Computed values

Crystal & Symmetry & System & Method & Remark & Result & experiment \\
\hline
TiZrS$_{2}$Se$_{2}$ & Pm & 2D sheet, 1L nanosheet & PBE & doubtful: it includes the strain energy of another functional's geometry & formation enthalpy -1.31 eV per atom & - \\
ordered Zr$_{0.5}$Hf$_{0.5}$Si(010) & P2$_{1}$/m & 5.6 Å slab & r2SCAN & - & DOS within ~0.2 eV of E$_{F}$ 0.348 states/eV per atom & - \\
ScGaAl$_{2}$O$_{6}$ (scandium gallium aluminum oxide) & R3 & Co at the Al position (site 2 of 2), sublattice concentration 1/8 & PBEsol & - & a-axis lattice constant 4.988 Å; c 13.34 Å; doped-site bond distance d$_{avg}$, averaged over the 6 nearest neighbours 1.929 Å; relative change in volume per atom -0.082 % & - \\
W2S3Se & Pmn21 & neutral W vacancy (next to 3 S and 3 Se), 24-atom cell, from the pure elements & PET-OMAD-S+D3(BJ) (machine-learned potential) & - & formation enthalpy 5.43 eV & - \\
HfTiZr$_{2}$O$_{8}$ (hafnium titanium zirconium oxide) & P1 & - & PBE & doubtful & directionally averaged hole effective mass (harmonic mean) 2.545 m_e & - \\
AlBN$_{2}$ & P3m1 & neutral antisite B on the Al sublattice (site 2 of 2), biaxially strained by -2% in the (0001) plane (ordered-cell indices), supercell of 32 atoms & PBE & - & computed widest DOS gap near the Fermi level E$_{F}$ 3.544 eV; computed energy of the lowest unoccupied state relative to the highest occupied state 3.544 eV & - \\
ZnI$_{2}$O$_{6}$ & P3 & neutral I vacancy defect (site 2 of 2), 27-site supercell & HSEsol & doubtful & computed widest DOS gap near the Fermi level E$_{F}$ 1.565 eV & undoped ZnI2O6 (P21): optical gap 3.9 eV (at room temperature, by optical absorption) \\
ordered Ge$_{1.5}$Si$_{1.5}$N$_{4}$ & C2 & neutral N vacancy defect (site 4 of 4), 28-site supercell & TPSS & - & largest local magnetic moment (spin contribution) 0.184 Bohr magnetons & - \\
V$_{2}$MnCoSb$_{2}$ (vanadium manganese cobalt antimonide) & R3m & (11$\bar{2}$0) surface plane, 6.2 Å slab & PBE & doubtful & mean nearest-neighbor separation 2.384 Å; film thickness (nucleus to nucleus) 4.579 Å; min. internuclear distance 2.266 Å & - \\
GaAlNP & P3m1 & (11-20) surface, 7.0 Å film & PBE & - & mean nearest-neighbor separation 1.995 Å; film thickness (nucleus to nucleus) 6.421 Å; min. internuclear distance 1.832 Å & - \\
In3Al2GaN6 & Cm & (010) surface, 10.0 Å film & PBEsol & - & IP 5.24 eV & - \\
In$_{3}$P$_{2}$As(100) & I$\bar{4}$m2 & 8.5 Å slab & LAK & - & conduction band minimum below the vacuum level 3.88 eV & - \\
Li$_{2}$TaNbO$_{6}$ (lithium tantalum niobium oxide) & R3 & neutral Ta vacancy defect, 40-atom simulation cell, with respect to the elemental phases & vdW-DF-C09 & doubtful: it includes the strain energy of another functional's geometry & formation enthalpy 18.08 eV & - \\
B1 NaCl(001) & - & 14.0 Å slab & PBE & - & surface energy γ 0.14 J m-2 & surface energy 0.3 J/m² ((001) face, extrapolated to 0 K, cleavage or contact angle) \\
PbCdTe2 & R-3m & - & MACE-MPA-0 (machine-learned potential) & - & Voigt–Reuss–Hill shear modulus 16.04 GPa; E$_{VRH}$ 42.69 GPa; elastic tensor component C$_{11}$ 62.20 GPa; elastic tensor component C$_{12}$ 34.01 GPa; elastic tensor component C$_{13}$ 30.85 GPa; elastic tensor component C$_{33}$ 62.29 GPa & - \\
ω-Ti(11$\bar{2}$0) & - & 6.9 Å slab & r2SCAN & - & DOS within ~0.2 eV of E$_{F}$ 1.860 states/eV per atom & - \\